Compound & Space group & Case & Theory & Remark & Result & experimental value \\
\hline
rhombohedral Na2TiWO6 & R3, no. 146 & - & HSE & - & static k value 59.8 & - \\
hexagonal NbSeS & P63mc, no. 186 & - & GGA-PBEsol & - & calculated density 5.71 g/cc; Fermi-level density of states 0.91 per eV per atom & - \\
tetragonal TiCuAl2 & P4/mmm, no. 123 & - & r²SCAN & - & electron-phonon resistivity at 300 K 10.9 μΩ-cm & - \\
monoclinic BaSeS & C2, no. 5 & - & r2SCAN+rVV10 & - & enthalpy of formation -1.64 eV per atom & - \\
tetragonal ZrBeSi & I41md, no. 109 & - & r2SCAN, at 300 K with vibrations & - & r2SCAN volume at 300 K including vibrational effects 14.73 Å³/atom & - \\
CdSb2S4 & C2/m & - & r2SCAN+D4, averaged at 300 K & - & average effective mass of holes 1.22 m₀ & - \\
orthorhombic LiSr2PdH5 & Pmmm, no. 47 & - & r²SCAN & - & calculated density 4.33 g/cc; energy relative to competing phases 37 meV/atom; atomisation energy per atom 2.90 eV per atom; Fermi-level density of states 0.21 per eV per atom & - \\
rhombohedral RbCu2Si & R-3m, no. 166 & - & r²SCAN & - & calculated density 4.37 g/cc; energy relative to competing phases 21 meV/atom; atomisation energy per atom 3.36 eV per atom; Fermi-level density of states 0.42 per eV per atom & - \\
orthorhombic NaBiBr2F2 & Pmma, no. 51 & - & PBE+D3 & - & electron effective mass m* 1.03 m₀ & - \\
NaSi2N3 & Cmc21 & - & r2SCAN+rVV10 & - & highest hole effective mass in any crystal direction 4.02 m₀; splitting between the top two valence bands at the VBM 0.60 eV; closest approach in energy of the next band to the lowest conduction band in the vicinity of the CBM 0.56 eV; minimum splitting between the top two valence bands near the VBM 0.20 eV & - \\
trigonal CH6B6As & P-3m1, no. 164 & - & r²SCAN & - & calculated density 1.92 g/cc; energy relative to competing phases -39 meV/atom; atomisation energy per atom 4.64 eV per atom & - \\
hexagonal KCuSe & P63/mmc, no. 194 & - & HSE & - & calculated band gap Eg 1.42 eV & - \\
hexagonal HfZr2 & P6/mmm, no. 191 & - & PBEsol, Reuss's bound at 300 K & - & bulk modulus in the Reuss approximation at 300 K calculated with the PBEsol functional 105 GPa & - \\
PtHfSe2S2 & P-3m1 & - & r2SCAN+D4 & - & enthalpy of formation -1.13 eV per atom & - \\
monoclinic Si3P2 & C2/m, no. 12 & - & r2SCAN, averaged at 300 K & - & average effective mass of holes 0.42 m₀ & - \\
cubic MgPdSn & F-43m, no. 216 & - & r2SCAN, from the elastic constants & - & longitudinal elastic wave velocity of the polycrystalline aggregate 4.37 km/s; polycrystalline transverse sound velocity 2.12 km/s; elastic Debye temperature 258 K & - \\
Sn2TeCl2 & C2/m & - & r2SCAN+rVV10 & - & calculated density 4.83 g/cc; atomisation energy per atom 3.19 eV per atom & - \\
rhombohedral Li5Mg2N3 & R-3m, no. 166 & - & HSE & - & calculated smallest direct gap 2.30 eV & - \\
orthorhombic LiSc3Zn8 & Pmmm, no. 47 & wavelength: 633, thickness: 10 & r2SCAN+rVV10, for the best-conducting or the mean polarisation & - & ħω_p of the lowest plasmon (most conductive polarisation or polarisation average) 14.27 eV & - \\
hexagonal Rh2Ir7C & P-6m2, no. 187 & - & r²SCAN & - & enthalpy of formation 0.14 eV per atom & - \\
Rb2TeI6 & Fm-3m & - & r2SCAN+rVV10 & - & calculated Kane energy parameter of the lowest vertical band-to-band transition 5.12 eV; calculated energy of the absorption threshold above the fundamental gap 0.39 eV & - \\
TaV2Os & Fm-3m & - & r²SCAN & - & enthalpy of formation -0.32 eV per atom & - \\
tetragonal barium titanate & P4mm, no. 99 & - & r2SCAN+rVV10 & - & enthalpy of formation -3.49 eV per atom & formation enthalpy = -1659.8 kJ/mol (298 K) \\
hexagonal niobium phosphide (NbP) & P-6m2, no. 187 & - & r²SCAN & - & electron-phonon resistivity at 300 K 22.9 μΩ-cm & NbP (non-centrosymmetric tetragonal, I41md): resistivity = 33 μΩ cm (single crystal, 300 K, electrical transport) \\
triclinic CsBiRe2O9 & P-1, no. 2 & - & r²SCAN & - & calculated smallest direct gap 3.24 eV & - \\
hexagonal tin monosulfide (SnS) & P63mc, no. 186 & gap: own, wavelength: 589, thickness: 500 & r2SCAN+rVV10 with independent particles and r2SCAN+rVV10's gap, where absorption reaches 1 per μm & by direct transitions alone, 0.41 eV above the indirect gap & photon energy at α = 1 × 10⁴ cm⁻¹ 0.96 eV & - \\
orthorhombic Cs2Pd3S4 & Fmmm, no. 69 & - & HSE & - & calculated smallest direct gap 2.48 eV & - \\
Zr2Se2S & C2/m & - & r²SCAN & - & calculated band gap Eg 0.00 eV & - \\
hexagonal Hf5Si3C & P63/mcm, no. 193 & - & r2SCAN+rVV10 & - & calculated density 11.15 g/cc; energy relative to competing phases 26 meV/atom; atomisation energy per atom 7.08 eV per atom; Fermi-level density of states 0.51 per eV per atom & - \\
orthorhombic Y2MgRu2 & Immm, no. 71 & - & r²SCAN & - & calculated density 6.36 g/cc; energy relative to competing phases 20 meV/atom; atomisation energy per atom 4.77 eV per atom; Fermi-level density of states 0.69 per eV per atom & - \\
orthorhombic Pb2SnF6 & Pcc2, no. 27 & - & r2SCAN+rVV10 & - & static k value 26.9 & - \\
hexagonal ThPdBi & P-62m, no. 189 & - & r2SCAN+rVV10 & - & calculated density 12.07 g/cc; atomisation energy per atom 5.19 eV per atom; Fermi-level density of states 0.849 per eV per atom & - \\